Computed values

Al$_3$B$_3$N$_4$P$_2$ in Cm, monoclinic; vdW-DF-C09; theoretical energy band gap: 0.00 eV
intermetallic Ag$_4$PdNiSn$_2$ in Pm, monoclinic; LAK; mean atomic volume: 18.8 A^3/atom
W3MoS4Se4 in Cm, -1.6% biaxial strain in the (100) plane; PBE+D3(BJ); mean atomic volume: 18.2 A^3/atom
ScAlN2 in P3m1; revTPSS; theoretical direct band gap: 3.224 eV
TaSnS$_4$ (tantalum tin sulfide), ultrathin sheet; GGA-PBE; softest optical mode frequency at q = 0 (negative if unstable): -44.54 cm-1
Cd$_2$ZnF$_6$ (cadmium zinc fluoride) in Immm, orthorhombic, at 3 GPa; LDA; mean atomic volume: 11.5 A^3/atom
Cd3HgSTe3 in Pm, +1% biaxial strain in the (100) plane; RPBE; strain energy per atom: 1.466 meV atom⁻¹; mean in-plane normal stress in the tension-positive convention: 0.643 GPa
ordered AlSb$_{0.75}$P$_{0.25}$ in P-43m, cubic; GGA-PBEsol; softest optical mode frequency at q = 0 (negative if unstable): 65.39 cm-1
Ba2SrTi3O9 in P4/mmm; SevenNet-l3i5 (machine-learned potential); formation energy: -3.10 eV/atom
VSe2 in P-3m1, at 3 GPa; LDA; density of states within about 0.2 eV of the Fermi energy: 0.787 states/eV per atom; mean Fermi velocity ⟨v$_F$⟩: 3.069 10⁵ m/s
Hg$_3$STe$_2$ in P-3m1, trigonal; r2SCAN+D3(BJ); density of states within about 0.2 eV of the Fermi energy: 0.438 states/eV per atom
fluorite zirconia; LAK; theoretical direct band gap: 4.311 eV; vs observed: ZrO2 (monoclinic, P21/c): smallest direct gap 5.3 eV (electron energy loss spectroscopy)
ordered K$_{0.5}$Li$_{0.5}$TaO$_3$ in R32, rhombohedral, at 4.5 GPa; HSE06@PBE; theoretical energy band gap: 4.48 eV
TaIrSi$_2$ (tantalum iridium silicide) in Pmc2$_1$, orthorhombic; LDA; mean atomic volume: 14.1 A^3/atom
ordered W$_{0.75}$Mo$_{0.25}$O$_3$ in P4/mmm, tetragonal; r²SCAN (remark: doubtful); harmonic average of the effective mass of holes over crystal directions: 1.713 m_e
In2ScAlO6 in P-6m2; GGA-PBEsol; volumetric mass density: 5.574 g cm⁻³; mean distance to the closest neighbouring atom: 2.001 Å; cell length a: 3.358 Å; length of lattice vector c: 12.13 Å; mean bond length between the In site and its 6 nearest neighbours: 2.203 Å